Q: What does PBE give for SbAlPAs (P3m1)?
A: The formation energy is -0.13 eV per atom.

Task: estimate the PBE+D3(BJ) result for CdHg2Zn2S5 (Imm2) (remark: doubtful: it includes the strain energy of another functional's geometry).
Answer: formation energy -0.58 eV per atom

Task: estimate the PBE result for InGa2AlO6 (Cm).
Answer: formation energy -2.03 eV per atom

Task: estimate the r2SCAN result for Si2TaTi (P-6m2).
Answer: formation energy -0.36 eV per atom

Task: estimate the PW91 result for cubic BaPbO3 (Pm-3m) (remark: doubtful: it includes the strain energy of another functional's geometry).
Answer: formation energy -1.70 eV per atom

Task: estimate the LDA result for As2GeS2Te2 (Imm2).
Answer: formation energy -0.03 eV per atom

Task: estimate the PW91 result for Ge3C (Cm) (remark: doubtful: it includes the strain energy of another functional's geometry).
Answer: formation energy 0.46 eV per atom

Measurements on CdTe (F-43m) find a formation enthalpy of -100 kJ/mol (β).
Task: estimate the PBE+D3(BJ) result for CdTe (remark: doubtful: it includes the strain energy of another functional's geometry).
Answer: formation energy -0.33 eV per atom

Task: estimate the PBEsol result for C3HfTa2 (P-3m1).
Answer: formation energy -0.82 eV per atom

When InSe (R3m) is measured, the formation enthalpy is -118 kJ/mol (at 298 K).
Task: estimate the r²SCAN+D4 result for InSe (F-43m).
Answer: formation energy -0.33 eV per atom

Q: What does r2SCAN give for O3SnSr (Imma)?
A: The formation energy is -2.55 eV per atom.

Task: estimate the PBE+D4 result for ordered In0.875Ga0.125As (Pm).
Answer: formation energy -0.19 eV per atom

Q: What does MACE-MPA-0 (machine-learned potential) give for Ca2Si2AsP2Cl3 (Cm)?
A: The formation energy is -0.86 eV per atom.

Task: estimate the PW91 result for ordered CoGe0.25Si0.75 (R3) (remark: doubtful: it includes the strain energy of another functional's geometry).
Answer: formation energy -0.42 eV per atom

Q: What does PBEsol give for Ba2NbO6Sc (Amm2)?
A: The formation energy is -3.19 eV per atom.

Task: estimate the PBE result for Ge2IrPd (P21) (remark: doubtful: it includes the strain energy of another functional's geometry).
Answer: formation energy -0.22 eV per atom